Within r2SCAN, Au₄PdSr (No. 187) is found to have a volume of 20.7 Å³/atom. Within HSE06, InTa₃ (No. 123) ((100) biaxial strain, ε = -1.2%) is found to have a volume of 18.5 Å³/atom. Within r2SCAN, Ga₂HfMgO₆ (No. 146) is found to have a volume of 10.5 Å³/atom. Measurements on GeO2 (P42/mnm) find a volume of 9.26 Å³/atom (diffraction). Within LDA, rutile GeO₂ (No. 136) is found to have a volume of 9.2 Å³/atom. Within PET-MAD-S 1.6+D3(BJ) (machine-learned potential), MgSe₄Zn₃ (No. 160) is found to have a volume of 23.2 Å³/atom. Within MACE-MPA-0 (machine-learned potential), AlIrNbTi (No. 216) (remark: not the ground state) is found to have a volume of 15.7 Å³/atom. Within HSE06, Ag₅MgSr (No. 119) (uniaxially strained by -1.5% along [001]) is found to have a volume of 21.2 Å³/atom. Within r2SCAN, HfO₃Sn (No. 11) is found to have a volume of 14.3 Å³/atom. BiBr₂I₄K₂Tl (No. 1) was studied in r2SCAN, where its volume equals 44.9 Å³/atom. NiRh₅ (No. 123) was studied in HSE06, where its volume equals 13.0 Å³/atom. GaVZn₂ (No. 123) was studied in HSE06, where its volume equals 13.9 Å³/atom. chalcopyrite AlCuTe₂ ((001) biaxial strain, ε = -2.4%) was studied in HSE06, where its volume equals 27.0 Å³/atom. Within r2SCAN, Co₂Gd₂Ge₃Si₃ (No. 5) is found to have a volume of 16.6 Å³/atom. CdB2O4 (Cccm) was studied in PET-OMat-S (machine-learned potential), where its volume equals 9.8 Å³/atom. Sn7Sb (I-42m) was studied in PET-OMAD-S (machine-learned potential), where its volume equals 27.0 Å³/atom. Within HSE06, Au₃GeSr₂ (No. 166) ((0001) biaxial strain, ε = +0.75%) is found to have a volume of 23.1 Å³/atom. In the lab, W (Im-3m) shows a volume of 15.85 Å³/atom (298 K, diffraction). Within PET-MAD-S 1.6 (machine-learned potential), W (Im-3m) is found to have a volume of 15.9 Å³/atom. GaIn₂Zr (No. 139) was studied in PBEsol, where its volume equals 20.1 Å³/atom. Within r2SCAN, O₈Ta₂W (No. 8) is found to have a volume of 13.8 Å³/atom. Within B3LYP, KNaMg2Bi2 (P4mm) is found to have a volume of 32.6 Å³/atom. Measurements on In (I4/mmm) find a volume of 26.02 Å³/atom (diffraction). Within HSE06, hcp In (No. 194) is found to have a volume of 26.9 Å³/atom. Within PBEsol, Br₂Cl₂Cs₂F₂Se (No. 69) is found to have a volume of 29.7 Å³/atom. ClCs₂H₃Pd (No. 38) was studied in PBEsol, where its volume equals 24.1 Å³/atom. MoSe₃Te₃Zr₂ (No. 8) was studied in rVV10 (remark: not the ground state), where its volume equals 27.7 Å³/atom. Within MS1, CdLi₄N₂ (No. 166) is found to have a volume of 10.8 Å³/atom. In the lab, AgAlO2 (P63/mmc) shows a volume of 11.09 Å³/atom (diffraction). Within r2SCAN, alpha-AgAlO₂ is found to have a volume of 11.0 Å³/atom. Ti6Nb2VZn3 (Cmmm) (+1.2% biaxial strain in the (001) plane) was studied in r²SCAN+SOC, where its volume equals 16.2 Å³/atom. Within AM05, BiOSbSr₄ (No. 107) is found to have a volume of 30.9 Å³/atom. Within HSE06, As₂BiY₃ (No. 164) is found to have a volume of 26.6 Å³/atom. Ag₃Al (No. 194) was studied in r2SCAN, where its volume equals 16.6 Å³/atom. AlCuSe₄Si (No. 82) was studied in PBEsol, where its volume equals 22.6 Å³/atom. Within rMS-RPBEl, Fe₂Ti₃Zn (No. 123) (pressurized to 5 GPa) is found to have a volume of 13.3 Å³/atom.